Computed values

compound & space group & case & method & remark & result & expt. \\
\hline
W2MoTeO12 & P1 & - & DFT-PBEsol & - & volume 13 Å³/atom & - \\
γ-GaSe & R3m & sheet, 1 layer & r²SCAN+D3(BJ) & - & mean distance to the nearest neighbour 2.446 Å; height between the outermost atoms 4.756 Å; lattice constant a 3.751 Å & - \\
potassium hexafluorogermanate (K2GeF6) & P-3 & neutral F vacancy defect, 27-atom cell, chemical potentials of the pure elements & SevenNet-0+D3(BJ) (machine-learned potential) & - & formation energy 4.3 eV & - \\
(100) CuBiOTe surface & P4/nmm & thickness t = 6.0 Å & PBE+D3(BJ) & - & work function 3.5 eV & - \\
In4P3As & Amm2 & - & GFN1-xTB (tight binding) & - & volume 27 Å³/atom & - \\
Sn2S3Te & R-3m & Bi atom occupying a Te lattice site, sublattice concentration 1/4 & DFT-PBEsol & - & lattice constant a 7.709 Å; lattice constant c 17.65 Å; mean distance from the doped site to its 3 nearest neighbours 3.091 Å; change in volume per atom -0.949 % & - \\
Cd2Hg2Zn4P4BrCl3 & Fmm2 & - & PET-OMAD-S (machine-learned potential) & - & bulk modulus 37 GPa & - \\
zinc-blende GaSb & F-43m & (110) surface, 13.2 Å film & DFT-PBE & - & mean distance to the nearest neighbour 2.681 Å; distance between the film's outermost nuclei 11.55 Å; shortest distance between two atoms 2.665 Å & - \\
(010) PdNiSi2 surface & P2_1/m & thickness t = 8.5 Å & DFT-PBE & - & work function 4.6 eV & - \\
(110) WMoN surface & Imma & thickness t = 6.0 Å & MACE-MPA-0 (machine-learned potential) & - & surface energy 2.4 J/m2 & - \\
matlockite-type SrFI & - & - & PBE+D3 & - & hole mass (harmonic mean over directions) 0.874 m_e & - \\
sphalerite (zinc sulphide) & - & Cl atom occupying a S lattice site, sublattice concentration 1/16 & DFT-PBE & - & calculated widest gap near the Fermi level 1.882 eV; calculated gap between filled and empty levels 0.000 eV & undoped ZnS (β, zincblende, F-43m): band gap = 3.84 eV \\
(11-20) HfSiC2 surface & R3m & thickness t = 9.9 Å & DFT (LDA) & - & ionization potential 4.0 eV & - \\
HfPtSe2Te2 & P3m1 & Sb atom occupying a Te lattice site (next to 3 Pt), sublattice concentration 1/8 & r²SCAN+D3(BJ) & - & lattice constant a 3.878 Å; lattice constant c 11.75 Å; mean distance from the doped site to its 3 nearest neighbours 2.632 Å; change in volume per atom -2.334 % & - \\
GeSi3 & Fmm2 & P atom occupying a Si lattice site (next to 1 Ge and 3 Si), with 4.17% phosphorus & GFN1-xTB (tight binding) & - & calculated gap between filled and empty levels 0.000 eV & - \\
Pb4SnS2Se3 & R-3m & (11-20) surface, 6.5 Å film & SevenNet-0 (machine-learned potential) & - & surface energy 0.4 J/m2 & - \\
magnesium oxide (MgO) & - & (110) surface slab, thickness ~12 Å, Zn replacing the outermost Mg atoms & HSE06@PBE & - & calculated smallest direct gap 2.969 eV & - \\
Nb3C2I & P-3m1 & - & PET-OMAD-S (machine-learned potential) & - & shear modulus (Hill average) 110.0 GPa; Young's modulus (Hill average) 273.1 GPa; elastic constant C11 335.4 GPa; elastic constant C12 81.15 GPa; elastic constant C13 110.5 GPa; elastic constant C33 308.9 GPa & - \\
Ti3MoSi4 & Pmmm & biaxially strained by -1.5% in the ordered crystal's own (010) plane & DFT-PBEsol & - & lattice constant a 3.440 Å; lattice constant b 4.400 Å; lattice constant c 7.399 Å & - \\
Mg4I5Br3 & Cm & - & PBE+D3(BJ) & - & volume 31 Å³/atom & - \\
CaAg & P4/mmm & - & DFT (r2SCAN) & - & volume 25 Å³/atom & CaAg (Cmcm): volume = 27.05 Å³/atom (diffraction) \\
germanium carbide (GeC) & - & isolated sheet & DFT-PBE & - & ionization potential 4.9 eV & - \\
lithium zinc antimonide (LiZnSb) & Cmc2_1 & In atom occupying a Zn lattice site, sublattice concentration 1/8 & PBE+D3(BJ) & doubtful: it includes the strain energy of another functional's geometry & substitution energy 1.0 eV & - \\
(110) Pb5S2Se3 surface & C2/m & thickness t = 4.1 Å & PET-OMAD-S (machine-learned potential) & - & surface energy 0.5 J/m2 & - \\